First-principles data

Compound, Space group, Case, Theory, Result, observed
KSeO₄, P1̄, [100] axis strained uniaxially by +1.5%, DSH, computed E_g^dir 9.145 eV, -
Mg2AuInS4, I-42m, +3% biaxial strain in the (001) plane, PBE0-1/3, computed E_g^dir 3.448 eV, -
ordered InOCl₀.₅Br₀.₅, Pmm2, -, vdW-DF-C09, computed E_g^dir 2.282 eV, -
ordered MgSn₀.₅Si₀.₅As₂, I4̄, +1% (100) biaxial strain, DFT-HSE06, computed E_g^dir 1.862 eV; median energy of optical transitions 4.721 eV; elastic strain energy 1.282 meV atom⁻¹; average of the two in-plane principal stresses (tension taken as positive) 0.813 GPa, -
CuNCO, P2₁/m, +0.75% (001) biaxial strain, evGW@r2SCAN, computed E_g^dir 5.678 eV, -
3R-CuGaO₂, -, strained +1.12% in shear between [11̄00] and [0001], GLLB-SC, computed E_g^dir 2.953 eV, "CuGaO2 (Pna21): optical gap 1.47 eV (at an unstated temperature, by diffuse reflectance, on a powder)"
C₅H₈O₃S₂, P2₁/c, at 1 GPa, HSE06+D3, computed E_g^dir 4.136 eV, -
C₆H₂₀Cl₂N₂O₁₀, C2/c, at 1.5 GPa, PBE0-1/3, computed E_g^dir 9.554 eV, -
Sc₂GaF₉, P3̄m1, [0001] axis strained uniaxially by -3.6%, DFT-HSE06, computed E_g^dir 9.049 eV; elastic strain energy 4.281 meV atom⁻¹; longitudinal stress in uniaxial tension (+) or compression (−) -2.225 GPa, -
K₂PdHg₂Cl₈, C2/m, +1.5% (100) biaxial strain, DFT-HSE06, computed E_g^dir 3.517 eV; elastic strain energy 0.610 meV atom⁻¹; average of the two in-plane principal stresses (tension taken as positive) 0.219 GPa, -
Sc₂YAlN₄, P4mm, in the unit cell of Sc₂InAlN₄, DFT-HSE06, computed E_g^dir 0.902 eV, -
TiSn₂S₅Se, Cm, -, r2SCAN+rVV10, computed E_g^dir 0.830 eV, -
Zn2SnGeS6, R3, -, HSE06+D3(BJ), computed E_g^dir 2.114 eV, -
BaLaKS3, Cmcm, on the lattice of BaLaAgS3, B3LYP, computed E_g^dir 3.259 eV, -
CeNiGe, P6₃/mmc, -, MN12-SX, computed E_g^dir 0.283 eV, -
W3S2Se2Te2, P3m1, -3% biaxial strain in the (0001) plane, HSE12s, computed E_g^dir 0.725 eV, -